Computed values

According to DFT-PBEsol, CoFe2YC [No. 123] has a cell volume per atom of 11.6 Å3/atom. At the r2SCAN+rVV10 level, a neutral F vacancy (V_F) in CrMgF6 [No. 149] (24-site supercell, all Δμ = 0 relative to the elemental phases) (remark: doubtful: it includes the strain energy of another functional's geometry) shows a defect formation energy of 2.99 eV. According to DFT-PBEsol, SnCo2Hf4Sb [No. 2] has a cell volume per atom of 18.9 Å3/atom. At the DFT-r2SCAN level, a Ta dopant on a Cd site (Ta_Cd) in wurtz-stannite CdAg2SiS4 (1/4 substitution) shows a computed largest energy gap near the Fermi level of 1.207 eV and a computed occupied-unoccupied gap of 0.000 eV. When undoped CdAg2SiS4 (Pmn21) is measured, the band gap is 2.56 eV (powder, diffuse reflectance). At the PET-OMat-S (machine-learned potential) level, Y3PTe2 [No. 164] (remark: without LO-TO splitting) shows a highest Γ-point phonon frequency of 285 cm-1. At the DFT-HSE06 level, NiSrH6 [No. 166] shows a computed largest energy gap near the Fermi level of 3.066 eV and a computed occupied-unoccupied gap of 3.066 eV. At the rVV10 level, a nanosheet of WO2Cl2 (tungsten(VI) dichloride dioxide) [No. 9] (layer number N = 1) shows an ionization potential (IP) of 8.12 eV. At the DFT-PBEsol level, a neutral Al vacancy (V_Al) (next to 2 As and 2 Sb) in AlIn2AsSb2 [No. 6] (24-site supercell, all Δμ = 0 relative to the elemental phases) (remark: doubtful: it includes the strain energy of another functional's geometry) shows a defect formation energy of 1.93 eV.